First-principles data

- Cd$_{3}$Ni$_{4}$Ge$_{3}$ (P2/m, No. 10): GGA-PBEsol volume 15.3 Å³/atom
- NiSi (Pmmn): rev-vdW-DF2 (remark: doubtful: it relaxed to a cell whose proportions differ from the given one's by over 8%) volume 11.7 Å³/atom [expt.: NiSi (Pnma): volume 12.09 Å³/atom (diffraction)]
- Cd2Zn4S3Te3 (Cm), +1% biaxial strain in the (001) plane: MACE-MPA-0 (machine-learned potential) volume 26.9 Å³/atom
- Ga$_{3}$InAs$_{2}$Sb$_{2}$ (P3m1, No. 156): GGA-PBE volume 28.4 Å³/atom
- NaCl-type sodium hydride: r²SCAN volume 13.8 Å³/atom [expt.: volume 14.53 Å³/atom (diffraction)]
- Co$_{2}$Sc$_{3}$Si$_{3}$ (Cmcm, No. 63), pressurized to 2.5 GPa: GGA-PBEsol volume 14.9 Å³/atom
- InGaO3 (R-3), at 4 GPa: GGA-PBEsol volume 11.0 Å³/atom [expt.: InGaO3 (P63/mmc) at ambient pressure: volume 11.42 Å³/atom (diffraction)]
- Ca$_{2}$BaPAs (P4mm, No. 99), +0.8% biaxial strain parallel to (100): SevenNet-l3i5 (machine-learned potential) volume 37.6 Å³/atom
- TiCuRbN$_{2}$ (P$\bar{4}$m2, No. 115), +3% [100] uniaxial strain: PET-MAD-S 1.6 (machine-learned potential) volume 17.0 Å³/atom
- Sn$_{2}$Ag$_{5}$Hf (Pmm2, No. 25): MACE-MPA-0 (machine-learned potential) volume 19.7 Å³/atom
- W3Mo2N5 (Cm), +0.5% biaxial strain in the (100) plane: GGA-PBEsol volume 10.1 Å³/atom
- MnNa$_{2}$GeS$_{4}$ (I$\bar{4}$2m, No. 121), -3.6% biaxial strain parallel to (110): MACE-MPA-0 (machine-learned potential) volume 20.2 Å³/atom
- InSc$_{4}$N$_{5}$ (R$\bar{3}$m, No. 166), +1.6% biaxial strain parallel to (0001): SevenNet-0 (machine-learned potential) volume 12.0 Å³/atom
- magnesium titanate (R$\bar{3}$c, No. 167), pressurized to 3 GPa: MACE-MPA-0 (machine-learned potential) volume 10.4 Å³/atom [expt.: MgTiO3 (R-3) at ambient pressure: volume 10.26 Å³/atom (diffraction)]
- MoWS$_{2}$Se$_{2}$ (P$\bar{6}$m2, No. 187): PBE+D3(BJ) volume 18.5 Å³/atom
- BiV$_{2}$O$_{6}$ (P4$_{2}$/mnm, No. 136): PBE+U volume 12.0 Å³/atom
- rocksalt lanthanum phosphide (Fm$\bar{3}$m, No. 225), -3% biaxial strain parallel to (001): GGA-PBEsol volume 25.4 Å³/atom [expt.: unstrained LaP (Fm-3m): volume 27.34 Å³/atom (diffraction)]
- 2H-silicon carbide: PBE+D3(BJ) volume 10.3 Å³/atom [expt.: volume 10.34 Å³/atom (diffraction)]
- AuPO2 (R-3m): DFT-LDA volume 12.5 Å³/atom
- NiFe$_{7}$ (C2/m, No. 12), +2% biaxial strain parallel to (001): PET-OMat-S (machine-learned potential) volume 11.8 Å³/atom
- copper peroxide (Cmcm, No. 63): r²SCAN+rVV10 volume 9.4 Å³/atom [expt.: CuO2 (Fmmm): volume 18.93 Å³/atom (diffraction)]
- tetragonal bismuth ferrite, +1.6% biaxial strain parallel to (001): rev-vdW-DF2 volume 13.2 Å³/atom [expt.: unstrained BiFeO3 (R3c): volume 12.40 Å³/atom (10 K, diffraction)]
- rocksalt cerium monoxide: MS2 volume 15.0 Å³/atom
- InCa$_{2}$N (Cmcm, No. 63): DFT-LDA volume 20.5 Å³/atom [expt.: volume 22.16 Å³/atom (diffraction)]